Computed values

When KCrP2O7 in C2, No. 5 is calculated with DFT-HSE06, the net magnetic moment μ is 0.27 μB/atom.

When ScTiO3 in R3m is calculated with DFT-PBEsol, the ΔHf is -2.98 eV atom⁻¹.

We ran DFT-r2SCAN on In6N5P in P3m1, No. 156 (+1.6% equibiaxial strain in (0001)) and found that its volume is 17.4 Å³/atom.

We ran HSEsol on GaAlB2N4 in P3m1, No. 156 and found that its theoretical electronic band gap is 4.83 eV.

When SnSi3Ge4 in R3m, No. 160 is calculated with DFT (LDA), the lattice constant a is 3.984 Å, the c is 39.21 Å, the theoretical density is 4.560 g/cm3, the average nearest-neighbour interatomic distance is 2.404 Å, the minimum first-shell distance around Si is 2.364 Å and the distance from silicon to the furthest atom in its first coordination sphere is 2.422 Å.

Experiment gives TiAl3 (I4/mmm) a density of 3.37 g/cm³ (tetragonal) and a = 3.85 Å (tI8). We ran DFT-PBE on D022 TiAl3 and found that its theoretical density is 3.358 g/cm3, its average nearest-neighbour interatomic distance is 2.719 Å, its lattice constant a is 3.846 Å, its c is 8.613 Å and its ⟨d⟩ from the Ti site to its 12 NNs is 2.831 Å.

When Si7Ge3Sn4 in R3m (+3% biaxial strain in the (10-10) plane) is calculated with DFT-PBEsol, the volume is 25.2 Å³/atom.

We ran PBE+D3(BJ) on InSbSeTe2 in P21/m, No. 11 and found that its ⟨d⟩ from the In site to its 6 NNs is 2.898 Å.

We ran DFT-PBE on Ga3SbAs2 in I-4m2, No. 119 (remark: doubtful) and found that its C44 is 43.19 GPa, its Poisson's ratio (Voigt–Reuss–Hill average) is 0.239, its HV (empirical estimate) is 5.152 GPa, its longitudinal wave speed cL in a polycrystal is 4.394 km s⁻¹, its polycrystalline shear wave velocity is 2.573 km s⁻¹ and its Debye temperature (elastic) is 287.4 K.

We ran MACE-MPA-0+D3(BJ) (machine-learned potential) on Sc2InAl2N5 in I4/mmm, No. 139 and found that its bulk modulus is 214 GPa.

In the lab, unstrained BN (hexagonal, P63/mmc) shows a = 2.5, c = 6.7 Å and a density of 2.25 g/cm³ (theoretical). We ran rev-vdW-DF2 on hexagonal BN (+2% uniaxial strain parallel to [1-100]) and found that its lattice constant a is 2.545 Å, its c is 6.554 Å, its theoretical density is 2.269 g/cm3, its average nearest-neighbour interatomic distance is 1.455 Å, its minimum first-shell distance around B is 1.455 Å and its distance from boron to the furthest atom in its first coordination sphere is 1.472 Å.

In experiments on LaAlO3 (perovskite, R-3c), the formation enthalpy is -1801.6 kJ/mol (298 K). When LaAlO3 in Imma is calculated with PBEsol+D3 (remark: doubtful: it includes the strain energy of another functional's geometry), the ΔHf is -3.65 eV atom⁻¹.

When unstrained TaVO5 (Pnma) is measured, the volume is 16.19 Å³/atom (diffraction). We ran DFT-PBE on TaVO5 in C2/m (-1% biaxial strain in the (001) plane) and found that its volume is 16.3 Å³/atom.

In experiments on Nb3Ge (Pm-3n), the volume is 17.25 Å³/atom (diffraction). When A15 Nb3Ge in Pm-3n is calculated with DFT-r2SCAN, the volume is 17.0 Å³/atom.

Measurements on MoSSe (Janus 2H-type monolayer, P3m1) find a highest zone-centre phonon of 444 cm⁻¹ (monolayer, 10 K, Raman). When MoSSe in P-6m2, No. 187 ([11-20], [1-100] shear strain component = +6.75%) is calculated with DFT (LDA) (remark: without LO-TO splitting), the highest Γ-point phonon frequency is 463 cm⁻¹.

When rock-salt SnAs in Fm-3m (+3.6% shear strain between [110] and [001]) is calculated with DFT-PBEsol (remark: doubtful: the k-mesh, or the interpolation on it, may be too coarse), the energy relative to the unstrained structure is 2.226 meV/atom and the τ is 0.927 GPa.

We ran DFT-r2SCAN on a nanosheet of LaCBr and found that its E_vac − EF is 4.69 eV.

We ran DFT-PBE on SiSn in Cm, No. 8 (+1% equibiaxial strain in (010)) and found that its electronic density of states near the Fermi level (within about 0.2 eV) is 0.062 states/eV per atom, its energy relative to the unstrained structure is 2.006 meV/atom and its average of the two in-plane principal stresses (tension taken as positive) is 1.087 GPa.

When CoNiCu in P3m1 (-3% uniaxial strain along [1-100]) is calculated with DFT-PBEsol, the electronic density of states near the Fermi level (within about 0.2 eV) is 1.112 states/eV per atom, the mean magnitude of the group velocity on the Fermi surface is 2.950 10⁵ m/s, the spin polarization near EF is -68.24 % and the maximum atom-resolved spin moment is 1.622 μ_B.

We ran DFT-PBEsol on Ge3Si in P-4m2, No. 115 ([100], [001] shear strain component = +3%) and found that its energy relative to the unstrained structure is 3.975 meV/atom and its τ is 1.911 GPa.

When Na4AsF in R-3m is calculated with PET-MAD-S 1.6 (machine-learned potential), the volume is 20.3 Å³/atom.

When MoS2 (P63/mmc) at ambient pressure is measured, the highest zone-centre phonon is 470 cm⁻¹ (300 K, infrared reflectivity). When 3R-MoS2 in R3m, No. 160 (under 2 GPa) is calculated with MACE-MPA-0+D3(BJ) (machine-learned potential) (remark: without LO-TO splitting), the highest Γ-point phonon frequency is 495 cm⁻¹.

When Cd3Sn2MgSe6 in P4mm, No. 99 is calculated with vdW-DF-cx (remark: doubtful: the average over energy may be far from the value at the Fermi level itself, and can even change the other way), the electronic density of states near the Fermi level (within about 0.4 eV) is 0.196 states/eV per atom.

Experimentally, YN (Fm-3m) has a formation enthalpy of -301 kJ/mol (298 K). We ran PBEsol+SOC on rock salt YN in Fm-3m, No. 225 (remark: doubtful: it includes the strain energy of another functional's geometry) and found that its ΔHf is -1.88 eV atom⁻¹.

When SnGe2SiO8 in C2, No. 5 is calculated with mBJ, the me* is 0.79 m_e.

We ran optB88-vdW on W2MoGeSi5 in Cm, No. 8 (+1.5% uniaxial strain parallel to [001]) and found that its theoretical electronic band gap is 0.00 eV.

We ran DFT-r2SCAN on Ba2ZrPbO6 in P4/mmm, No. 123 (-1% uniaxial strain parallel to [001]) and found that its energy relative to the unstrained structure is 1.166 meV/atom and its uniaxial stress (tension positive) is -2.486 GPa.

We ran DFT-PBE on Ba3Al3SiGe2 in R32 and found that its volume is 28.4 Å³/atom.

As measured, YScO3 (perovskite, Pnma) has a density of 4.931 g/cm³ (from unit-cell volume). We ran DFT-PBE on YScO3 in R-3c, No. 167 and found that its theoretical density is 4.736 g/cm3, its average nearest-neighbour interatomic distance is 2.118 Å, its lattice constant a is 5.670 Å, its c is 13.74 Å and its ⟨d⟩ from the Sc site to its 6 NNs is 2.100 Å.

When PbAl7 in P4/mmm, No. 123 is calculated with optB86b-vdW, the volume is 18.9 Å³/atom.

We ran DFT-PBE on a sheet of HfVS4 (+4% biaxial strain in its plane) and found that its net magnetic moment μ is 0.17 μB/atom.

When Hg5Se2Te3 in C2 (-3% biaxial strain in the (001) plane) is calculated with DFT-PBE, the theoretical electronic band gap is 0.00 eV.